First-principles data

| crystal | space group | system | measured | method | remark | result |
|---|---|---|---|---|---|---|
| Zn2AsBr | - | sheet, two layers, parallel, Br over As | - | PBE+D3 | doubtful: so small a gap may close between the k-points | computed band-gap energy 0.07 eV |
| cubic MgNb3 | Pm-3n | - | - | PET-MAD-S 1.6 (machine-learned potential) | - | formation energy from the elements 0.26 eV per atom |
| gallium(II) selenide | - | two-dimensional structure, bilayer, 180° twist, Se above a hollow site | - | PBE+D3(BJ) | - | EA 3.99 eV |
| tetragonal TiSiGe2 | P-4m2 | 3/3 superlattice | - | MACE-MPA-0 (machine-learned potential) | - | formation energy from the elements 0.29 eV per atom |
| WS2 | - | sheet | - | PBEsol0 | - | EA 3.47 eV |
| tetragonal NiVPt | P4/nmm | 1/1 superlattice | - | DFT-PBEsol | - | volume 14.4 Å³ per atom |
| trigonal ordered TiMo0.5W0.5SeS | P3m1 | 1/1 superlattice | - | DFT-PBEsol | - | volume 15.1 Å³ per atom |
| Zn3SSe2 | I-4m2 | - | - | DFT-PBEsol | - | computed band-gap energy 1.44 eV |
| tetragonal Cd2ZnN2 | I4/mmm | - | - | TPSS | - | DOS within ~0.4 eV of EF 0.094 states/eV per atom |
| SnGe3S4 | Pm | - | Ge0.75Sn0.25S (Pnma): band gap 1.4 eV (nanostructure, diffuse reflectance) | DFT-PBEsol | doubtful: the gap is so narrow that the bands may be crossed or inverted | computed band-gap energy 0.05 eV |
| Zr2Mo | Fmmm | - | - | SevenNet-0 (machine-learned potential) | - | volume 20.4 Å³ per atom |
| tetragonal Mn6Hg2CN | P4/mmm | - | - | MACE-MPA-0 (machine-learned potential) | - | Hill-averaged shear modulus GH 73.84 GPa; aggregate Young's modulus Y (VRH) 183.7 GPa; C11 198.2 GPa; C12 75.62 GPa; C13 81.64 GPa; C33 201.3 GPa |